DFT results

compound & space group & case & experiment & method & result \\
\hline
Fe$_{15}$Cr$_2$La$_2$ & R$\bar{3}$m & - & - & PBE & volume 13.7 Å³ per atom \\
bcc Ag & - & - & - & PET-OMat-S (machine-learned potential) & elastic constant C11 84.33 GPa; elastic constant C12 90.93 GPa; elastic constant C44 51.02 GPa \\
SnF$_4$ & I4/mmm & +0.8% biaxial strain in the (001) plane & - & SCAN & mean electron mass 0.57 electron masses \\
MoTiHf$_2$Si$_4$ & Pm & +1% biaxial strain in the (001) plane & - & PBE & density of states within about 0.2 eV of the Fermi level 0.577 states/eV per atom; energy relative to the unstrained cell 2.487 meV/atom; mean in-plane stress, positive in tension 2.528 GPa \\
HfZr2SnO8 & I-42m & - & - & PBEsol & volume 11.2 Å³ per atom \\
ordered In$_{0.375}$Ga$_{0.625}$Te$_{0.375}$Se$_{0.625}$ & P3m1 & +1.6% biaxial strain in the (11-20) plane, other dimensions held & - & PBE+D3(BJ) & mean distance to the nearest neighbour 2.599 Å; shortest distance from Se to its first shell of neighbours 2.546 Å; longest distance from Se to its first shell of neighbours 2.666 Å \\
WC-type NbN & - & - & NbN (hexagonal epsilon-NbN, P63/mmc): bulk modulus 373.3 GPa (ceramic, 300 K, ultrasonic interferometry) & PET-OMat-S (machine-learned potential) & bulk modulus 316 GPa \\
AlGa$_2$PAs$_2$ & P3m1 & +1% biaxial strain in the (0001) plane, other dimensions held & - & MACE-MPA-0 (machine-learned potential) & energy relative to the unstrained cell 2.560 meV/atom; mean in-plane stress, positive in tension 1.773 GPa \\